Calculated properties

Crystal, Space group, Case, Theory, Remark, Result, experiment
TaVTeSe7, "P1, no. 1", -, TPSS, -, magnetic moment per atom 0.07 μB/atom, -
RhCu, "P-6m2, no. 187", -, DFT (LDA), -, DOS within ~0.2 eV of EF 1.518 states/eV per atom; average band velocity magnitude at EF 2.620 10⁵ m/s, -
Cd3SSeTe, "P3m1, no. 156", "neutral Se vacancy, -1.5% biaxial strain in the (0001) plane of the ordered structure, 24-atom supercell", hybrid DFT (HSE06), -, computed largest energy gap near the Fermi level 1.131 eV; computed energy of the lowest unoccupied state relative to the highest occupied state 1.131 eV, -
CsCl-type CoGa, -, "(110) surface, 12.2-Å-thick slab", MS2, doubtful: it includes the strain energy of another functional's geometry, surface energy per unit area 1.85 J/m^2, -
CsLiTeO4, "I-4, no. 82", "(100) surface, 6.0-Å-thick slab", PBE+D3(BJ), -, CBM depth below vacuum 2.61 eV, -
GaAl3N2As2, R3m, "neutral Ga-on-As antisite (next to 4 Al), 32-atom cell, from the pure elements", MACE-MPA-0 (machine-learned potential), -, formation energy 1.23 eV, -
alpha-SnS, "Pnma, no. 62", -, DFT (PBE), -, volume 25.5 Å^3/atom, volume 24.54 Å³/atom (diffraction)
Li2SnN2, "P-3m1, no. 164", -, DFT (PBEsol), -, volume 10.0 Å^3/atom, -
IrNi3GeSi3, Pm, -, DFT (LDA), -, DOS within ~0.4 eV of EF 0.289 states/eV per atom, -
Zr2NiAs2, P63/mmc, "Sc substituting for Zr, 8.33% Sc", DFT (PBEsol), "doubtful: the k-mesh, or the interpolation on it, may be too coarse", DOS within ~0.4 eV of EF 0.240 states/eV per atom, -
Ti9Se2, Pbam, "(010) surface, 15.3 Å film", DFT (LDA), doubtful: it includes the strain energy of another functional's geometry, surface energy per unit area 1.66 J/m^2, -
In2Al8P5SbAs4, "Cm, no. 8", -, MACE-MPA-0 (machine-learned potential), -, E_form -0.44 eV/atom, -
Fe4Co, "C2/m, no. 12", "(100) surface, 10.4-Å-thick slab", DFT (PBEsol), doubtful, average nearest-neighbor distance ⟨dNN⟩ 2.355 Å; distance between the top and bottom atomic planes of the slab 9.526 Å; minimum interatomic distance 2.311 Å, -
In3NPAs, "P3m1, no. 156", "N-site S, 1 out of 4", DFT (PBE), -, lattice parameter along the a axis 4.144 Å; c lattice constant 10.04 Å; average bond length at the dopant site (4 nearest neighbors) 2.738 Å; ΔV/V (per-atom volumes) 4.722 %, -
TaPbS2, "P63/mmc, no. 194", "(11-20) surface, 8.2-Å-thick slab", DFT (LDA), -, work function φ 4.22 eV, -
HfTi2N3, "P-3m1, no. 164", "Ti-site Sn, 1 out of 8", MS2, doubtful: it includes the strain energy of another functional's geometry, substitutional energy 6.51 eV, -
WMoS4, -, "neutral Mo vacancy in a sheet, 36-atom supercell, elemental reference states", DFT (PBE), -, formation energy 6.84 eV, -
SnGeSSe, "R3m, no. 160", "neutral Ge vacancy, 28-atom supercell, elemental reference states", DFT (PBEsol), doubtful: it relaxed to a cell whose proportions differ from the given one's by over 8%, formation energy 0.53 eV, -
AlSb, "Cmc21, no. 36", "neutral Sb-on-Al antisite, +1.2% biaxial (11-20) strain, 32-atom supercell, Al-rich conditions", DFT (PBEsol), doubtful: it includes the strain energy of another functional's geometry, formation energy 1.61 eV, -
RbBF4, "Cmcm, no. 63", "neutral F vacancy (site 2 of 2), supercell size: 36 atoms", DFT (PBEsol), -, mean radial displacement of the defect's first coordination shell (positive outward) -0.072 Å; largest displacement magnitude among host-lattice atoms 0.157 Å, -
MgB2TiO6, "R-3, no. 148", "neutral B vacancy, supercell size: 40 atoms", DFT (PBEsol), -, total spin magnetic moment of the cell 3 μ_B; highest spin magnetic moment among all atomic sites 0.359 μ_B, -
MgSiO3, C2/m, "(100) surface, 20.7 Å film", HSE06@PBE, -, E_vac − E_VBM 7.93 eV, -
Ba2AgSb, "Fm-3m, no. 225", "(110) surface, 8.7-Å-thick slab", DFT (PBEsol), -, CBM depth below vacuum 2.80 eV, -
Ga3As2Sb, "P3m1, no. 156", "(11-20) surface, 6.2-Å-thick slab", DFT (PBEsol), -, surface energy per unit area 0.63 J/m^2, -